{"formula": "Sr2CaMoO6", "sg": "Fm-3m", "xc": "GGA-PBEsol", "atomic volume [Å³ per atom]": 14, "measured": "Sr2CaMoO6 (P21/c): volume = 13.79 Å³/atom (diffraction)"}
{"formula": "Hg4S2SeTe", "sg": "R3m", "xc": "PET-OMAD-S (machine-learned potential)", "modulus of rigidity (Hill average) [GPa]": 13.42, "Young's modulus (Voigt–Reuss–Hill average) [GPa]": 36.94, "C11 [GPa]": 70.85, "C12 [GPa]": 39.88, "C13 [GPa]": 34.96, "C33 [GPa]": 85.19}
{"formula": "tetragonal Nb4N3", "xc": "GGA-PBEsol", "mean density of states in a window of roughly ±0.2 eV centred on E_F [states/eV per atom]": 0.404}
{"formula": "CsNaF2", "sg": "R-3m", "case": "+1.5% biaxial strain in the (0001) plane", "xc": "GGA-PBE", "strain energy per atom [meV atom⁻¹]": 1.016, "average in-plane normal stress (+ tensile, − compressive) [GPa]": 0.736}
{"formula": "CuZnS2", "sg": "P-4m2", "xc": "r²SCAN", "mean density of states in a window of roughly ±0.2 eV centred on E_F [states/eV per atom]": 0.673, "Fermi velocity averaged over the Fermi surface [10⁵ m/s]": 3.252}
{"formula": "ScInAlN3", "sg": "C2/m", "case": "-1.2% (100) biaxial strain", "xc": "SevenNet-l3i5 (machine-learned potential)", "strain energy per atom [meV atom⁻¹]": 3.091, "average in-plane normal stress (+ tensile, − compressive) [GPa]": -3.749}
{"formula": "In2AlGaO6", "sg": "R-3", "case": "at a pressure of 15 GPa", "xc": "GGA-PBE", "electron effective mass [m₀]": 0.25}
{"formula": "InBN2", "sg": "P3m1", "xc": "PET-OMat-S (machine-learned potential)", "wavenumber of the lowest-lying optical phonon at the Brillouin zone centre (negative if imaginary) [cm^-1]": 166.3}